* Ta2Nb3P5 [Immm]: MACE-MPA-0 (machine-learned potential) average volume per atom 16.0 Å³/atom
* α-PbO2-type SnO2: DFT-PBE average volume per atom 12.6 Å³/atom; vs lab value: SnO2 (P42/mnm): volume = 11.91 Å³/atom (diffraction)
* ordered Sn0.5Ge0.5Sb2Te4 [C2/m]: rev-vdW-DF2 average volume per atom 31.9 Å³/atom
* SnSi5Ge6 [P3m1]: PET-OMat-S (machine-learned potential) average volume per atom 23.1 Å³/atom
* ordered MgS0.6Se0.2Te0.2 [Imm2]: DFT-PBE average volume per atom 25.8 Å³/atom
* SnSi6Ge7 [R3]: PET-OMat-S (machine-learned potential) average volume per atom 22.9 Å³/atom
* Ba2LaCu2NbO8 [P4/mmm]: MACE-MPA-0 (machine-learned potential) average volume per atom 14.1 Å³/atom
* TiSrO3 [R3m]: DFT-PBEsol average volume per atom 11.8 Å³/atom; vs lab value: TiSrO3 (Pm-3m): volume = 11.85 Å³/atom (diffraction)
* MoAlN2 [P-3m1], at 3 GPa: DFT-PBEsol average volume per atom 9.0 Å³/atom
* α-Ti [P63/mmc], +1.5% uniaxial strain along [0001]: DFT (LDA) average volume per atom 16.3 Å³/atom; vs lab value: unstrained Ti (P63/mmc): volume = 17.66 Å³/atom (diffraction)
* zinc-blende CdS [F-43m]: BLYP average volume per atom 27.7 Å³/atom; vs lab value: volume = 24.81 Å³/atom (diffraction)
* TaHf2S3Te3 [Cm]: vdW-DF average volume per atom 27.6 Å³/atom
* MoW2Si6 [C222], +0.75% biaxial strain in the (001) plane: MACE-MPA-0 (machine-learned potential) average volume per atom 13.5 Å³/atom
* B5AlSb6 [P3m1]: DFT-r2SCAN average volume per atom 19.7 Å³/atom
* WNbO4 [Cmmm]: DFT-PBE average volume per atom 11.6 Å³/atom
* Ga2InN2As [P3m1], -1% biaxial strain in the (11-20) plane: PET-MAD-S 1.6 (machine-learned potential) average volume per atom 16.0 Å³/atom
* ordered SrZr0.5Ti0.5O3 [Amm2]: MACE-MPA-0 (machine-learned potential) average volume per atom 13.8 Å³/atom
* Hf3S4Se2 [P-3m1], +1% biaxial strain in the (0001) plane: SevenNet-0+D3(BJ) (machine-learned potential) average volume per atom 22.5 Å³/atom
* CsPbCl3 [R3m]: r2SCAN+rVV10 average volume per atom 35.7 Å³/atom; vs lab value: CsPbCl3 (Pm-3m): volume = 35.22 Å³/atom (diffraction)
* ordered Sc0.5Al0.5N [P3m1], +1.5% biaxial strain in the (0001) plane: DFT-PBE average volume per atom 12.7 Å³/atom
* AlCuNiRu [P4mm], -2% uniaxial strain along [001]: DFT-PBEsol average volume per atom 12.0 Å³/atom
* orthorhombic ZnSiN2: DFT-PBE average volume per atom 10.6 Å³/atom
* ordered In0.6Al0.4P0.6As0.4 [Cm], +0.75% biaxial strain in the (001) plane: DFT-PBEsol average volume per atom 24.4 Å³/atom
* ordered RuGe0.25Si0.75 [R3], -0.75% uniaxial strain along [0001]: DFT-PBE average volume per atom 13.6 Å³/atom
* Cd3Se2Te [P3m1]: DFT (LDA) average volume per atom 29.5 Å³/atom
* ordered W0.75Mo0.25 [P2/m]: DFT-PBE average volume per atom 16.0 Å³/atom
* ordered LuIn1.5Ga1.5 [Pmm2]: WC average volume per atom 20.7 Å³/atom
* ReMoS3Se [P3m1]: PBE+D3(BJ) average volume per atom 17.8 Å³/atom
* MgSnSTe [R3m], -1.5% biaxial strain in the (0001) plane: r2SCAN+rVV10 average volume per atom 25.2 Å³/atom
* VLi4CO6 [C2]: r2SCAN+rVV10 average volume per atom 9.5 Å³/atom
* HfMg2GeO6 [R3]: MACE-MPA-0 (machine-learned potential) average volume per atom 10.9 Å³/atom
* MoSSe [P-3m1]: PBE+D3(BJ) average volume per atom 18.5 Å³/atom